Computed values

Crystal  Symmetry  Functional  Atomic volume [Å3/atom]  experiment
rhombohedral InLiO2  No. 166  r²SCAN+U  10.9  -
orthorhombic CH3Br  No. 36  r²SCAN+D4  13.2  -
orthorhombic La2S5Zr  No. 26  r2SCAN meta-GGA  22.6  La2S5Zr (Pnma): volume 21.71 Å³/atom (100 K, diffraction)
Hf2CdN  P63/mmc  r2SCAN meta-GGA  16.8  -
CeScPaO6  Imm2  r²SCAN+U  12.4  -
cubic Br6Cs2HgIn  No. 225  r2SCAN meta-GGA  35.8  -
tetragonal Li2MnPt2  No. 139  r2SCAN meta-GGA  13.9  -
Tl2HfSe3  P21/m  r²SCAN+rVV10  27.8  volume 27.78 Å³/atom (296 K, diffraction)
monoclinic Li2Mo3N2S4  No. 8  r2SCAN meta-GGA  14.3  -
tetragonal AuI  No. 138  r²SCAN+rVV10  31.9  volume 32.48 Å³/atom (diffraction)
monoclinic H6IrTeZr  No. 12  r2SCAN meta-GGA  13.8  -
cubic Rh2Sr  No. 227  GGA-PBEsol  18.5  -